First-principles data

Ru2TiGe in Fm-3m / DFT (LDA) / volume: 13.3 Å³ per atom
defect chalcopyrite HgIn<sub>2</sub>Se<sub>4</sub> / vdW-DF3-opt2 / volume: 28.7 Å³ per atom [expt.: volume = 28.00 Å³/atom (diffraction)]
Ba2ZnWO6 in Fm-3m / DFT (r2SCAN) / lattice constant a: 8.129 Å [expt.: a = 8.118 Å (diffraction)]
vysotskite (PdS) / B3LYP / energy of formation: -0.49 eV per atom [expt.: formation enthalpy = -75 kJ/mol, or -0.389 eV/atom]
Br5 Nb1 in P-1 / r²SCAN0 / energy of formation: -1.08 eV per atom [expt.: Br5 Nb1 (monoclinic): formation enthalpy = -556 kJ/mol (298 K)]
Mn1 P1 S3 in C2/m / vdW-DF2 / volume: 22.5 Å³ per atom
Ba1 F4 Mn1 in Cmc2<sub>1</sub> / r²SCAN0, Reuss's bound, as under hydrostatic pressure / bulk modulus: 56 GPa
K2 O4 W1 in C2/m / DFT (LDA) / lattice constant a: 12.054 Å / lattice constant b: 5.912 Å / lattice constant c: 7.326 Å / cell angle β: 115.43 degrees [expt.: a = 12.39, b = 6.105, c = 7.56 Å (crystal structure determination, on the paper's own axes)]
Bi1 I1 Te1 in P3m1 / vdW-DF3-opt2 / volume: 37.9 Å³ per atom
Al1 O8 Te2 V1 in P2<sub>1</sub>/c / r²SCAN+D3 / volume: 12.7 Å³ per atom [expt.: volume = 13.05 Å³/atom (298 K, diffraction)]
rutile MnF<sub>2</sub> in P4<sub>2</sub>/mnm / DFT (PBEsol) / isotropic shear modulus: 27.5 GPa / isotropic Young's modulus: 75.3 GPa / isotropic Poisson's ratio: 0.367 / elastic constant C11: 106 GPa / elastic constant C12: 85.7 GPa / elastic constant C13: 78.4 GPa [expt.: shear modulus = 30.8 GPa (rutile, 298 K, Hill average from single-crystal elastic constants, ultrasonic pulse), Poisson's ratio = 0.349 (rutile, 293 K, Hill average of single-crystal constants, pulse ultrasonic), C11 = 102.4 GPa (rutile, single crystal, 300 K, ultrasonic velocity), C12 = 81.6 GPa (rutile, single crystal, ultrasonic light diffraction), C13 = 70.9 GPa (rutile, single crystal, ultrasonic light diffraction)]
LaIr3 in R-3m / BLYP / net moment: 0.00 μB per atom
Cs<sub>3</sub>Bi<sub>2</sub>Br<sub>9</sub> perovskite, after r2SCAN+rVV10 structural relaxation / HISS / calculated least direct gap: 3.41 eV [expt.: band gap = 2.56 eV (undoped)]
alpha-MoO3 in Pnma / DFT (PBE) (remark: it relaxed far from the starting structure; the highest of several in any direction) / LO phonon at Γ: 1024 cm⁻¹
AlB2-type ZrB<sub>2</sub> / DFT (LDA) / isotropic shear modulus: 250 GPa / isotropic Young's modulus: 568 GPa / isotropic Poisson's ratio: 0.138 / elastic constant C11: 605 GPa / elastic constant C12: 62.0 GPa / elastic constant C13: 139 GPa [expt.: shear modulus = 221.2 GPa, Young's modulus = 525 GPa (298 K, polycrystalline average from measured single-crystal constants), Poisson's ratio = 0.14 (298 K), C11 = 568 GPa (hexagonal), C12 = 56.9 GPa (single crystal, 300 K), C13 = 120.5 GPa (single crystal, 300 K)]
B4 Mn1 in P2<sub>1</sub>/c / BEEF-vdW / lattice constant a: 5.446 Å / lattice constant b: 5.359 Å / lattice constant c: 5.477 Å / cell angle β: 114.91 degrees [expt.: a = 5.896, b = 5.367, c = 5.503 Å (monoclinic, P2_1/c setting, powder XRD, on the paper's own axes)]
orthorhombic PdSe2 in Pbca, on the r2SCAN+rVV10 structure / PBEsol+DMFT at 600 K with a fixed double counting, paramagnetic / calculated band gap: 0.00 eV [expt.: band gap = 0.5 eV (layered pentagonal, optical transmission and reflection)]
CdSiP<sub>2</sub> chalcopyrite / r²SCAN+rVV10 / calculated band gap: 1.53 eV [expt.: band gap = 2.2 eV]
alpha-Ta<sub>2</sub>C in P-3m1, at the r2SCAN geometry / RPA / energy of formation: -0.70 eV per atom [expt.: formation enthalpy = -203 kJ/mol (298 K)]
Mg<sub>3</sub>Al<sub>2</sub>Si<sub>3</sub>O<sub>12</sub> garnet / RPBE / energy of formation: -2.63 eV per atom [expt.: formation enthalpy = -6285 kJ/mol, or -3.257 eV/atom (pyrope, 298.15 K)]
B6 Cl1 K3 O10 in R3m / DFT (r2SCAN) / volume: 13.0 Å³ per atom [expt.: volume = 12.99 Å³/atom (296 K, diffraction)]
inverse spinel MgIn<sub>2</sub>S<sub>4</sub> in Imma / SCAN / energy of formation: -1.03 eV per atom
rhombohedral perovskite CsGeCl<sub>3</sub> / DFT (PBE) / calculated least direct gap: 2.15 eV
YAB (YAl<sub>3</sub>(BO<sub>3</sub>)<sub>4</sub>) / rev-vdW-DF2 / lattice constant a: 9.333 Å / lattice constant c: 7.243 Å [expt.: a = 9.285, c = 7.23 Å (huntite-type trigonal, 300 K, hexagonal setting, powder X-ray diffraction)]